GeSi2 [Cm, no. 8], P dopant on a Si site (site 5 of 8), 12.5% P-doped / GFN1-xTB (tight binding) / theoretical largest energy gap near the Fermi level 0.234 eV / theoretical energy gap between occupied and unoccupied states 0.000 eV
yttrium niobate [P21, no. 4], neutral interstitial Y, simulation box of 24 atoms / HSE / theoretical largest energy gap near the Fermi level 2.166 eV / theoretical energy gap between occupied and unoccupied states 0.502 eV / total magnetic moment per cell 1 Bohr magnetons / largest on-site spin moment 0.682 Bohr magnetons [experiment: undoped YNbO4 (monoclinic fergusonite, C2/c): band gap = 4.55 eV (powder, UV-vis diffuse reflectance)]
Mg4GeSiO8 [P3m1, no. 156] / HSE06@PBE / theoretical largest energy gap near the Fermi level 5.928 eV / theoretical energy gap between occupied and unoccupied states 5.928 eV
TiSi2O6 [C2, no. 5], F dopant on an O site (site 3 of 3), substituted fraction x = 1/24 / LDA / theoretical largest energy gap near the Fermi level 3.601 eV / theoretical energy gap between occupied and unoccupied states 0.312 eV
Al3ScO6 [R3, no. 146], neutral Al vacancy (site 3 of 3), simulation box of 40 atoms / r2SCANh / theoretical largest energy gap near the Fermi level 5.061 eV / theoretical energy gap between occupied and unoccupied states 0.616 eV / total magnetic moment per cell 3 Bohr magnetons / largest on-site spin moment 0.509 Bohr magnetons
Sn3MgO4 [I4mm, no. 107], neutral antisite Mg on the Sn sublattice (site 2 of 2), simulation box of 32 atoms / r2SCAN+rVV10 / theoretical largest energy gap near the Fermi level 1.642 eV / theoretical energy gap between occupied and unoccupied states 1.642 eV
Bi3AgNa2S6 [P-1, no. 2], neutral Bi vacancy (site 1 of 2), simulation box of 24 atoms / PBE+D3(BJ) (remark: doubtful: the moment doesn't fit the electron count, so bands are partly filled on this k-mesh) / theoretical largest energy gap near the Fermi level 1.055 eV / theoretical energy gap between occupied and unoccupied states 0.000 eV
bismuth oxyselenide [I4/mmm, no. 139] / PBE+D3(BJ) / theoretical largest energy gap near the Fermi level 0.390 eV / theoretical energy gap between occupied and unoccupied states 0.390 eV